Computed values

Y<sub>3</sub>SiTe<sub>2</sub> (No. 15)
functional: r²SCAN+rVV10
imaginary part of the interband dielectric function at 3 eV: 8.5
imaginary part of the interband dielectric function at 5 eV: 8.9

KLiMn2F6 (R3)
functional: HSE06 hybrid DFT
calculated band gap: 5.24 eV

rhombohedral KIO3 (R3m)
functional: r²SCAN shifted to the HSE06 gap
RI (long-wavelength limit): 1.89
high-frequency relative permittivity: 3.58
589 nm refractive index: 1.95
long-wavelength Δn: 0.183
optical anisotropy Δn (589 nm): 0.214
Abbe number (ν<sub>d</sub>): 19
observed: KIO3 (triclinic, P1): refractive index 1.8343 (single crystal, at 589 nm, greatest principal value, 298 K)

Sn<sub>2</sub>NiMg (No. 65)
functional: r2SCAN meta-GGA
absolute value of eQV_zz/h at the nickel nucleus: 8.86 MHz
highest NQR transition frequency for Ni: 4.47 MHz
EFG tensor eigenvalue V<sub>zz</sub> for Sn: -12.1 ×10²¹ V/m²
asymmetry parameter of the electric field gradient at Sn: 0.13

cubic Dy<sub>3</sub>InN (Pm-3m)
functional: r2SCAN meta-GGA
σ<sub>abs</sub>/V for a small spherical nanoparticle in water at λ = 400–700 nm: 15 μm²/μm³
σ<sub>abs</sub>/V for a small spherical nanoparticle in water at λ = 700–1350 nm: 1.8 μm²/μm³

CaCN<sub>2</sub> (No. 62)
functional: r2SCAN meta-GGA
elastic modulus c<sub>44</sub>: 20.1 GPa
elastic modulus c<sub>55</sub>: 33.0 GPa
elastic modulus c<sub>66</sub>: 23.6 GPa

In<sub>5</sub>Ca (No. 71)
functional: r2SCAN meta-GGA
maximum ρλ over the transport axes: 13.3 ×10⁻¹⁶ Ω m²

BiY<sub>4</sub>As<sub>2</sub>Se (No. 10)
functional: r²SCAN+rVV10
remark: metallic, and in good metals electrons carry most of the heat
bulk/shear modulus ratio: 1.52
longitudinal wave velocity: 4.77 km/s
shear wave velocity: 2.82 km/s
v<sub>m</sub>: 3.13 km/s
Debye temperature: 315 K
κ<sub>min</sub>: 0.66 W/m-K

OsLaNaO<sub>6</sub> (No. 149)
functional: HSE06 hybrid DFT
calculated lowest direct bandgap: 2.21 eV
calculated band-gap energy (incl. SOC): 2.12 eV
calculated minimum direct band gap with spin-orbit coupling: 2.15 eV

Cu<sub>2</sub>SiS<sub>3</sub> (No. 44)
functional: HSE06 hybrid DFT
calculated lowest direct bandgap: 1.17 eV
calculated band-gap energy (incl. SOC): 1.15 eV
observed: Cu2SiS3 (Cc): band gap 2.56 eV (powder)

MgCdSe2 (P3m1)
functional: r²SCAN+rVV10
volume: 24.5 Å³ per atom

AlZr<sub>5</sub> (No. 8)
functional: r2SCAN meta-GGA
ΔE<sub>f</sub>: -0.12 eV per atom

IrSrO<sub>3</sub> (No. 167)
functional: r2SCAN meta-GGA
maximum ρλ over the transport axes: 29.2 ×10⁻¹⁶ Ω m²
current spin polarisation P: -98 %

Y5SnTe4 (I4/m)
functional: r²SCAN+rVV10
imaginary part of the interband dielectric function at 3 eV: 6.2
imaginary part of the interband dielectric function at 5 eV: 7.8

La<sub>4</sub>SbTe<sub>7</sub> (No. 115)
functional: r²SCAN+rVV10
EFG tensor eigenvalue V<sub>zz</sub> for Sb: -45.9 ×10²¹ V/m²
asymmetry parameter of the electric field gradient at Sb: 0.00
absolute value of eQV_zz/h at the antimony nucleus: 603 MHz
highest NQR transition frequency for Sb: 181 MHz

TiMn2B2 (I4/mmm)
functional: r2SCAN meta-GGA
magnetization M: 0.00 μB per atom

rhombohedral Pd<sub>4</sub>Sc<sub>2</sub>SnZn (R-3m)
functional: r2SCAN meta-GGA
N(E<sub>F</sub>) with SOC: 0.34 per eV per atom

AuSnGeTe3 (P21/m)
functional: r²SCAN+rVV10
ω<sub>p</sub>: 3.19 eV
rms electron group velocity at E<sub>F</sub>: 5.80 ×10⁵ m/s
ρ<sub>0λ</sub> product: 29.9 ×10⁻¹⁶ Ω m²
minimum unscreened plasma frequency: 2.21 eV
ħω_p (max): 3.69 eV
figure of merit ρλ along the optimal transport axis: 21.8 ×10⁻¹⁶ Ω m²

Nb<sub>2</sub>S<sub>2</sub>IBr (No. 44)
functional: HSE06 hybrid DFT
calculated lowest direct bandgap: 0.92 eV
calculated band-gap energy (incl. SOC): 0.92 eV
calculated minimum direct band gap with spin-orbit coupling: 0.92 eV

BiAuBa (No. 187)
functional: r²SCAN+rVV10
calculated band gap: 0.00 eV

ThSrNa<sub>2</sub>Br<sub>8</sub> (No. 10)
functional: r²SCAN+rVV10 shifted to the HSE06 gap
RI at 589 nm (vibration direction 37° from a): 1.78
index of refraction for b-polarized light (589 nm): 1.81
n(589 nm) at 39° from c: 1.82

AlAg<sub>2</sub>Ca<sub>2</sub> (No. 12)
functional: r2SCAN meta-GGA
mean Ca Bader volume: 16.0 Å^3
mean Ag Bader volume: 36.0 Å^3
mean Al Bader volume: 18.8 Å^3

ZrMn2Ga4 (I4/mmm)
functional: r2SCAN meta-GGA
calculated band gap: 0.00 eV

Ga<sub>3</sub>Pt<sub>4</sub>Sr<sub>2</sub>P (No. 115)
functional: r2SCAN meta-GGA
mean Sr Bader volume: 17.5 Å^3
mean Pt Bader volume: 24.4 Å^3
mean Ga Bader volume: 14.4 Å^3
mean P Bader volume: 17.4 Å^3

IrSc<sub>3</sub> (No. 71)
functional: r2SCAN meta-GGA
imaginary part of the interband dielectric function at 0.5 eV: 43
imaginary part of the interband dielectric function at 0.75 eV: 29
imaginary part of the interband dielectric function at 1 eV: 21
imaginary part of the interband dielectric function at 1.25 eV: 18
imaginary part of the interband dielectric function at 1.5 eV: 17
imaginary part of the interband dielectric function at 2 eV: 16

In<sub>2</sub>Zn<sub>2</sub>Ca<sub>2</sub>Sr (No. 166)
functional: r2SCAN meta-GGA
mean Sr Bader volume: 22.2 Å^3
mean Ca Bader volume: 17.4 Å^3
mean Zn Bader volume: 28.1 Å^3
mean In Bader volume: 42.6 Å^3

Y2In3Sn3 (Pmmm)
functional: r2SCAN meta-GGA
ΔE<sub>f</sub>: -0.48 eV per atom

HfPN<sub>3</sub> (No. 15)
functional: r2SCAN meta-GGA
band-gap shift per unit pressure: -8.3 meV/GPa
calculated ∂E<sub>g</sub>/∂(ln V): 1.73 eV
bulk modulus (K): 208 GPa

SrMgCrP<sub>2</sub>O<sub>8</sub> (No. 2)
functional: r²SCAN+U
elastic modulus c<sub>44</sub>: 62.6 GPa
elastic modulus c<sub>55</sub>: 41.2 GPa
elastic modulus c<sub>66</sub>: 52.7 GPa
elastic modulus c<sub>14</sub>: 14.7 GPa
elastic modulus c<sub>15</sub>: 26.8 GPa
elastic modulus c<sub>16</sub>: 7.6 GPa

Zn12Sn (I4/mmm)
functional: r2SCAN meta-GGA
EFG tensor eigenvalue V<sub>zz</sub> for Sn: -1.52 ×10²¹ V/m²
asymmetry parameter of the electric field gradient at Sn: 0.00

InAuLaCa (No. 216)
functional: r2SCAN meta-GGA
elastic modulus c<sub>11</sub>: 65.9 GPa
elastic modulus c<sub>12</sub>: 48.3 GPa
elastic modulus c<sub>44</sub>: 27.3 GPa

Nb4Re (R-3m)
functional: r2SCAN meta-GGA
Nb 4d contribution to N(E<sub>F</sub>) in states per eV per Nb atom: 0.70
Re 5d contribution to N(E<sub>F</sub>) in states per eV per Re atom: 0.27